First-principles data

GGA-PBEsol run on InB3N4 (space group P-43m, No. 215) finished: E_f = -0.34 eV per atom
GGA-PBEsol run on Nb2CGa MAX phase finished: E_f = -0.62 eV per atom
GGA-PBEsol run on Ru2MoNi (space group P-6m2, No. 187) finished: E_f = 0.13 eV per atom
MACE-MPA-0 (machine-learned potential) run on HfZrC2 (space group P-6m2, No. 187) finished: E_f = -0.63 eV per atom
GGA-PBE run on HfMoSi (space group P3m1, No. 156) finished: E_f = -0.09 eV per atom
GGA-PBE run on NaS4I (space group I41/amd, No. 141) (remark: doubtful: it includes the strain energy of another functional's geometry) finished: E_f = -0.11 eV per atom
PET-OMat-S (machine-learned potential) run on half-Heusler ZrCoAs finished: E_f = -0.88 eV per atom
BLYP+D3(BJ) run on Na3As-type sodium antimonide finished: E_f = -0.59 eV per atom; vs measured: formation enthalpy -47.2 kcal/mol (Na3Bi type, 298 K)
GGA-PBE run on Ti2TaRu3 (space group P4/mmm, No. 123) (remark: doubtful: it includes the strain energy of another functional's geometry) finished: E_f = -0.61 eV per atom
GGA-PBEsol run on β-cristobalite-type germanium dioxide (space group I-42d, No. 122) finished: E_f = -1.67 eV per atom; vs measured: GeO2 (phase not stated): formation enthalpy -536.8 kJ/mol (298 K)
GGA-PBE run on Ti2NbCN2 (space group I4mm, No. 107) finished: E_f = -1.32 eV per atom
PET-OMat-S (machine-learned potential) run on Al2InN3 (space group P-3m1) finished: E_f = -0.63 eV per atom
r²SCAN run on calcium disilicide (CaSi2) (space group I41/amd, No. 141) (remark: doubtful: it includes the strain energy of another functional's geometry) finished: E_f = -0.39 eV per atom; vs measured: CaSi2 (6-layer polytype, R-3m): formation enthalpy -113.4 kJ/mol (powder, 298 K, Knudsen effusion mass spectrometry and microbalance)
GGA-PBE run on AlB2-type scandium diboride (space group P6/mmm, No. 191) finished: E_f = -0.88 eV per atom; vs measured: formation enthalpy -307 kJ/mol, or -1.061 eV/atom (AlB2 type, solution calorimetry)
DFT-LDA run on TiVC2 (space group P4/mmm, No. 123) finished: E_f = -0.75 eV per atom
PET-MAD-S 1.6 (machine-learned potential) run on NbZrRuC (space group P-6m2, No. 187) finished: E_f = -0.50 eV per atom
GGA-PBEsol run on ZrVC2 (space group R3m, No. 160) finished: E_f = 0.03 eV per atom
r²SCAN run on Al2PN (space group R3m) finished: E_f = -0.83 eV per atom
GGA-PBEsol run on RuC2 (space group Pmmn, No. 59) finished: E_f = 0.51 eV per atom
r²SCAN run on full-Heusler LuPd2Sn finished: E_f = -0.90 eV per atom
PET-MAD-S 1.6 (machine-learned potential) run on Ti2MoRu (space group P4/mmm, No. 123) finished: E_f = -0.47 eV per atom
GGA-PBE run on Ir2CS (space group P63/mmc, No. 194) (remark: doubtful: it includes the strain energy of another functional's geometry) finished: E_f = 0.75 eV per atom
SCAN run on HfNiSi (space group F-43m) finished: E_f = -0.88 eV per atom
AM05 run on BAl2AsSb2 (space group I-4m2, No. 119) (remark: doubtful: it includes the strain energy of another functional's geometry) finished: E_f = 0.07 eV per atom
PET-OMat-S (machine-learned potential) run on TaVC2 (space group P-6m2, No. 187) finished: E_f = -0.38 eV per atom
PET-OMat-S (machine-learned potential) run on HfTi3N2 (space group Amm2, No. 38) finished: E_f = -1.32 eV per atom
GGA-PBEsol run on LuNi2B2C (space group I4/mmm) finished: E_f = -0.54 eV per atom
RPBE run on NiCuGa (space group P3m1, No. 156) (remark: doubtful: it includes the strain energy of another functional's geometry) finished: E_f = 0.01 eV per atom
AM05 run on TiNbN2 (space group P-6m2, No. 187) finished: E_f = -1.39 eV per atom
GGA-PBE run on Ga2AlP2As (space group P3m1, No. 156) finished: E_f = -0.44 eV per atom
GGA-PBEsol run on YGa2 (space group P6/mmm, No. 191) finished: E_f = -0.72 eV per atom; vs measured: formation enthalpy -204.3 kJ/mol (powder, high-temperature direct synthesis calorimetry)
vdW-DF-cx run on Al2NbRu3 (space group P4/mmm, No. 123) (remark: doubtful: it includes the strain energy of another functional's geometry) finished: E_f = -0.57 eV per atom